DFT results

compound, symmetry, case, theory, remark, result, expt.
manganese telluride, P6₃/mmc, -, CHGNet 0.3.0 (machine-learned potential), not the ground state, shear modulus (Hill average) 20.95 GPa; Young's modulus (Hill average) 56.12 GPa; elastic constant C11 77.55 GPa; elastic constant C12 55.86 GPa; elastic constant C13 45.89 GPa; elastic constant C33 75.79 GPa, "MnTe (F-43m): Young's modulus = 34 GPa (film, nanoindentation on the)"
Pb₂CdSTe₂, I4/mmm, -, SevenNet-0 (machine-learned potential), -, shear modulus (Hill average) 11.91 GPa; Young's modulus (Hill average) 30.94 GPa; elastic constant C11 50.21 GPa; elastic constant C12 28.23 GPa; elastic constant C13 2.11 GPa; elastic constant C33 66.39 GPa, -
PbSi₇C₂, Imm2, -, PET-OMat-S (machine-learned potential), -, shear modulus (Hill average) 44.97 GPa; Young's modulus (Hill average) 116.1 GPa; Poisson's ratio (Hill average) 0.291; longitudinal speed of sound in a polycrystal 5.910 km/s; transverse speed of sound in a polycrystal 3.209 km/s; elastic Debye temperature 420.7 K, -
tin dioxide, C2/m, -, MACE-MPA-0 (machine-learned potential), -, shear modulus (Hill average) 54.67 GPa; Young's modulus (Hill average) 143.5 GPa; Poisson's ratio (Hill average) 0.312; longitudinal speed of sound in a polycrystal 5.640 km/s; transverse speed of sound in a polycrystal 2.949 km/s; elastic Debye temperature 414.9 K, "SnO2 (P42/mnm): shear modulus = 101 GPa (single crystal, Voigt-Reuss-Hill average of ultrasonic elastic constants), Young's modulus = 263 GPa (298 K), Poisson's ratio = 0.291 (polycrystal, 293 K), transverse speed of sound = 3.809 km/s (single crystal, Voigt-Reuss-Hill average of ultrasonic elastic constants), Debye temperature = 570 K; SnO2 (rutile, P42/mnm): longitudinal speed of sound = 7.062 km/s (298 K, Hill average from single-crystal constants, ultrasonic pulse)"
cobalt(II) titanate, Pnma, -, PET-OMat-S (machine-learned potential), -, shear modulus (Hill average) 78.68 GPa; Young's modulus (Hill average) 207.7 GPa; Poisson's ratio (Hill average) 0.320; longitudinal speed of sound in a polycrystal 7.665 km/s; transverse speed of sound in a polycrystal 3.945 km/s; elastic Debye temperature 607.1 K, "CoTiO3 (ilmenite structure, R-3): longitudinal speed of sound = 7.37 km/s (polycrystal)"
Ni₃Cd, I4/mmm, -, PET-OMat-S (machine-learned potential), -, shear modulus (Hill average) 48.39 GPa; Young's modulus (Hill average) 131.4 GPa; elastic constant C11 187.3 GPa; elastic constant C12 137.7 GPa; elastic constant C13 134.9 GPa; elastic constant C33 191.9 GPa, -
Ga2Al2AsSb3, C2, -, MACE-MPA-0 (machine-learned potential), -, shear modulus (Hill average) 26.98 GPa; Young's modulus (Hill average) 69.13 GPa; Poisson's ratio (Hill average) 0.281; Vickers hardness (empirical estimate) 4.074 GPa; longitudinal speed of sound in a polycrystal 4.354 km/s; transverse speed of sound in a polycrystal 2.402 km/s, -
Zr₂CoGe₂, C2/m, -, MACE-MPA-0 (machine-learned potential), -, shear modulus (Hill average) 79.66 GPa; Young's modulus (Hill average) 201.1 GPa; Poisson's ratio (Hill average) 0.263; longitudinal speed of sound in a polycrystal 5.728 km/s; transverse speed of sound in a polycrystal 3.250 km/s; elastic Debye temperature 418.2 K, -
indium arsenide, Pa3̄, -, DFT (r2SCAN), -, shear modulus (Hill average) 31.25 GPa; Young's modulus (Hill average) 79.02 GPa; elastic constant C11 97.22 GPa; elastic constant C12 35.15 GPa; elastic constant C44 31.40 GPa; Poisson's ratio (Hill average) 0.264, "InAs (F-43m): shear modulus = 28 GPa, Young's modulus = 74 GPa, Poisson's ratio = 0.28 (polycrystal)"
Ti₆Ga₂O, Fm3̄m, -, SevenNet-0 (machine-learned potential), -, shear modulus (Hill average) 31.38 GPa; Young's modulus (Hill average) 87.61 GPa; elastic constant C11 172.0 GPa; elastic constant C12 124.3 GPa; elastic constant C44 37.71 GPa; Poisson's ratio (Hill average) 0.396, -
KCN₅O₂, Cc, -, SevenNet-0 (machine-learned potential), -, shear modulus (Hill average) 3.84 GPa; Young's modulus (Hill average) 10.19 GPa; Poisson's ratio (Hill average) 0.326; longitudinal speed of sound in a polycrystal 2.880 km/s; transverse speed of sound in a polycrystal 1.465 km/s; elastic Debye temperature 194.9 K, -
Au₂AlGaO₄, R3̄m, -, DFT (PBEsol), -, shear modulus (Hill average) 66.40 GPa; Young's modulus (Hill average) 177.7 GPa; elastic constant C11 283.0 GPa; elastic constant C12 102.2 GPa; elastic constant C13 111.4 GPa, -
Rb₂NbBr₆, Fm3̄m, -, PET-MAD-S 1.6 (machine-learned potential), -, shear modulus (Hill average) 6.67 GPa; Young's modulus (Hill average) 17.21 GPa; elastic constant C11 18.49 GPa; elastic constant C12 11.14 GPa; elastic constant C44 9.94 GPa; Poisson's ratio (Hill average) 0.289, -
Fe₅Pb, P4/mmm, -, PET-OMat-S (machine-learned potential), -, shear modulus (Hill average) 27.23 GPa; Young's modulus (Hill average) 75.03 GPa; elastic constant C11 147.6 GPa; elastic constant C12 83.10 GPa; elastic constant C13 88.95 GPa; elastic constant C33 110.9 GPa, -
Ag₈Sn, I4/mmm, -, PET-OMat-S (machine-learned potential), -, shear modulus (Hill average) 18.83 GPa; Young's modulus (Hill average) 52.46 GPa; elastic constant C11 118.3 GPa; elastic constant C12 50.22 GPa; elastic constant C13 77.36 GPa; elastic constant C33 92.26 GPa, -
ScCu4Cd, F-43m, -, MACE-MPA-0 (machine-learned potential), -, shear modulus (Hill average) 49.36 GPa; Young's modulus (Hill average) 128.6 GPa; elastic constant C11 161.0 GPa; elastic constant C12 82.53 GPa; elastic constant C44 57.54 GPa; Poisson's ratio (Hill average) 0.303, -
Cd5MgSe4Te2, P3m1, -, DFT (r2SCAN), -, shear modulus (Hill average) 14.65 GPa; Young's modulus (Hill average) 39.79 GPa; elastic constant C11 67.32 GPa; elastic constant C12 38.87 GPa; elastic constant C13 33.11 GPa, -
Sr₄PdAu₃, Pmm2, -, MACE-MPA-0 (machine-learned potential), -, shear modulus (Hill average) 17.41 GPa; Young's modulus (Hill average) 45.03 GPa; Poisson's ratio (Hill average) 0.293; longitudinal speed of sound in a polycrystal 2.853 km/s; transverse speed of sound in a polycrystal 1.544 km/s; elastic Debye temperature 165.5 K, -
HfFeRhAl, F4̄3m, -, MACE-MPA-0 (machine-learned potential), -, shear modulus (Hill average) 92.95 GPa; Young's modulus (Hill average) 237.7 GPa; elastic constant C11 286.9 GPa; elastic constant C12 125.0 GPa; elastic constant C44 102.0 GPa; Poisson's ratio (Hill average) 0.279, -
Fe₇Rh₃PdNi₃, P4mm, -, PET-OMat-S (machine-learned potential), -, shear modulus (Hill average) 87.47 GPa; Young's modulus (Hill average) 219.9 GPa; elastic constant C11 295.5 GPa; elastic constant C12 26.88 GPa; elastic constant C13 120.8 GPa; elastic constant C33 232.3 GPa, -
Ba₂RuZnN, P4/mmm, -, SevenNet-0 (machine-learned potential), -, shear modulus (Hill average) 17.38 GPa; Young's modulus (Hill average) 46.26 GPa; elastic constant C11 56.16 GPa; elastic constant C12 20.71 GPa; elastic constant C13 29.36 GPa; elastic constant C33 207.4 GPa, -
Tl3VO4, Imm2, -, DFT (PBEsol), -, shear modulus (Hill average) 10.88 GPa; Young's modulus (Hill average) 28.68 GPa; Poisson's ratio (Hill average) 0.318; longitudinal speed of sound in a polycrystal 2.269 km/s; transverse speed of sound in a polycrystal 1.171 km/s, -
LaTlS₂, Imma, -, MACE-MPA-0 (machine-learned potential), -, shear modulus (Hill average) 18.37 GPa; Young's modulus (Hill average) 48.42 GPa; highest zone-centre vibration of the computed cell 254.3 cm⁻¹; energy relative to the R-3m order 120.7 meV/atom; Poisson's ratio (Hill average) 0.318; longitudinal speed of sound in a polycrystal 3.394 km/s, -
InAgSe₂, P4̄2₁m, -, PET-OMat-S+D3(BJ) (machine-learned potential), -, shear modulus (Hill average) 15.40 GPa; Young's modulus (Hill average) 42.05 GPa; elastic constant C11 66.60 GPa; elastic constant C12 44.35 GPa; elastic constant C13 40.43 GPa; elastic constant C33 87.52 GPa, -
C₈H₆O₂, P2₁/c, -, HSE06+D3(BJ), doubtful: the cell may not be fully relaxed, shear modulus (Hill average) 3.79 GPa; Young's modulus (Hill average) 9.68 GPa, -
SrYAuSe₃, Cmcm, -, PET-OMAD-S (machine-learned potential), -, shear modulus (Hill average) 17.50 GPa; Young's modulus (Hill average) 47.01 GPa; Poisson's ratio (Hill average) 0.343; longitudinal speed of sound in a polycrystal 3.257 km/s; transverse speed of sound in a polycrystal 1.591 km/s; elastic Debye temperature 183.3 K, -
Cr₃Co, Pm3̄n, -, DFT (LDA), doubtful, shear modulus (Hill average) 135.6 GPa; Young's modulus (Hill average) 353.4 GPa; elastic constant C11 543.4 GPa; elastic constant C12 177.3 GPa; elastic constant C44 110.8 GPa; Poisson's ratio (Hill average) 0.303, -
Ca₂Rh, I4/mcm, -, PET-OMat-S (machine-learned potential), -, shear modulus (Hill average) 19.29 GPa; Young's modulus (Hill average) 50.34 GPa; energy relative to the Fm-3m structure -104.0 meV/atom; Poisson's ratio (Hill average) 0.305; longitudinal speed of sound in a polycrystal 4.208 km/s; transverse speed of sound in a polycrystal 2.230 km/s, -
Ag7In, Fm-3m, -, PET-OMat-S (machine-learned potential), -, shear modulus (Hill average) 21.26 GPa; Young's modulus (Hill average) 58.83 GPa; elastic constant C11 98.51 GPa; elastic constant C12 77.27 GPa; elastic constant C44 33.72 GPa; Poisson's ratio (Hill average) 0.384, -
Ta₄CoNi, Cccm, -, EAM (force field), -, shear modulus (Hill average) 50.10 GPa; Young's modulus (Hill average) 136.3 GPa; highest zone-centre vibration of the computed cell 302.8 cm⁻¹; energy relative to the Cmme order 0.313 meV/atom; Poisson's ratio (Hill average) 0.361; longitudinal speed of sound in a polycrystal 3.922 km/s, -
SrNa₂S₂, I4/mmm, in the unit cell of SrAg₂S₂, PET-OMAD-S (machine-learned potential), -, shear modulus (Hill average) 18.52 GPa; Young's modulus (Hill average) 50.34 GPa; elastic constant C11 103.7 GPa; elastic constant C12 28.23 GPa; elastic constant C13 37.48 GPa; elastic constant C33 126.0 GPa, -
Ni3Cu7, C2/m, -, PET-OMat-S (machine-learned potential), -, shear modulus (Hill average) 61.21 GPa; Young's modulus (Hill average) 163.0 GPa; Poisson's ratio (Hill average) 0.332; longitudinal speed of sound in a polycrystal 5.189 km/s; transverse speed of sound in a polycrystal 2.604 km/s; elastic Debye temperature 386.1 K, -